## Hf$_{2}$GaSb$_{3}$ (P-4m2), on the lattice of Hf2SnSb3
r²SCAN results
⟨d$_{NN}$⟩: 2.988 Å
average Ga-site bond length (8 nearest neighbors): 2.958 Å

## Ba2RuAlO6 (Fm-3m), +1.5% shear strain between [110] and [001]
HSE12 results
remark: not the ground state
calculated E$_{g}$: 2.48 eV

## rhombohedral YOF (R-3m)
r²SCAN results
V/N: 13.1 Å³/atom
lab value: volume 13.10 Å³/atom (diffraction)

## Ru3Si (P4/mmm)
PBEsol+DMFT results
long-time d-shell moment in the paramagnet (maximum over sites): 0.158 Bohr magnetons
largest unscreened (instantaneous) d-shell local moment: 1.615 Bohr magnetons
quasiparticle mass enhancement 1/Z: 1.199

## Mg$_{2}$Au$_{4}$SeS$_{7}$ (P1)
r²SCAN results
V/N: 19.8 Å³/atom

## In$_{2}$Ga$_{2}$P$_{3}$Sb (R3m)
PET-OMAD-S (machine-learned potential) results
stiffness matrix element C44: 27.86 GPa
VRH Poisson's ratio: 0.285
theoretical Vickers hardness (H$_{v}$, empirical model): 4.706 GPa
polycrystalline longitudinal sound velocity: 4.608 km s⁻¹
polycrystalline transverse sound velocity: 2.525 km s⁻¹
Θ$_{D}$ (elastic): 287.4 K

## Ir$_{3}$Ga (Cmmm)
vdW-DF-cx results
D(E) averaged from about 0.2 eV below to about 0.2 eV above E$_{F}$: 0.744 states/eV per atom
mean carrier speed at the Fermi energy: 4.824 10⁵ m/s

## TaRuO$_{4}$ (Cmmm)
r²SCAN results
remark: without LO-TO splitting
highest Γ-point phonon frequency: 763 cm⁻¹

## CsK$_{3}$NaH$_{5}$ (Cm)
PET-MAD-S 1.6 (machine-learned potential) results
highest Gamma-point phonon wavenumber of the calculated cell: 793.3 cm⁻¹

## Au$_{4}$AgSn$_{3}$ (Pmm2), +1% uniaxial strain along [001]
PET-OMat-S (machine-learned potential) results
V/N: 23.2 Å³/atom

## TlIn$_{3}$H$_{4}$S$_{4}$ (P1)
HISS results
calculated E$_{g}$: 2.50 eV

## Hf$_{2}$Se (P6$_{3}$/mmc)
BEEF-vdW results
D(E) averaged from about 0.2 eV below to about 0.2 eV above E$_{F}$: 0.382 states/eV per atom

## NbVS3Te (P3m1)
MS-B86bl results
D(E) averaged from about 0.2 eV below to about 0.2 eV above E$_{F}$: 0.535 states/eV per atom
spin polarization around the Fermi energy: 2.86 %
maximum atom-resolved spin moment: 0.972 Bohr magnetons

## TaRu5Si4 (P4/mmm), +1.5% biaxial strain in the (110) plane
DFT-LDA results
remark: doubtful
strain energy per atom: 7.258 meV/atom

## LaNiGa3 (I4mm)
r²SCAN results
V/N: 18.7 Å³/atom

## WRh (Pmma)
HISS results
frequency of the lowest Γ-point optical mode (negative values denote imaginary frequencies): -55.47 cm⁻¹

## In$_{7}$P$_{6}$Sb (R3m), +4.5% shear strain between [1-100] and [11-20]
PBE0+SOC results
strain energy per atom: 6.700 meV/atom
shearing stress: 1.750 GPa

## SrCa$_{2}$Se$_{3}$ (P-3m1)
DFT-LDA results
electron effective mass m*: 0.36 mₑ

## TiMo$_{3}$S$_{5}$Se$_{3}$ (P3m1), on the lattice of TiSn3S5Se3
GGA-PBEsol results
D(E) averaged from about 0.4 eV below to about 0.4 eV above E$_{F}$: 1.039 states/eV per atom
maximum atom-resolved spin moment: 0.000 Bohr magnetons

## NbAs (I4$_{1}$md), -1.2% biaxial strain in the (100) plane
r²SCAN results
remark: without LO-TO splitting
highest Γ-point phonon frequency: 272 cm⁻¹
lab value: unstrained NbAs (body-centred tetragonal, non-centrosymmetric (C4v), I41md): highest zone-centre phonon 275 cm⁻¹ (single crystal, 300 K, Raman spectroscopy)

## MgCd2Te3 (Cmc21), -1.5% uniaxial strain along [001]
r²SCAN results
static dielectric constant ε$_{0}$: 9.1

## LaCu$_{2}$HgSi (I4mm)
r2SCAN+SOC results
E$_{f}$: -0.44 eV per atom

## Ge$_{2}$Y$_{2}$S$_{5}$ (P-3m1)
BEEF-vdW results
harmonic average of the effective mass of holes over crystal directions: 1.150 mₑ
G$_{Hill}$: 15.66 GPa
modulus of elasticity (Hill average): 40.41 GPa
stiffness matrix element C11: 93.31 GPa
stiffness matrix element C12: 23.84 GPa

## In2S2Se (I41md)
GGA-PBEsol results
electron effective mass m*: 0.25 mₑ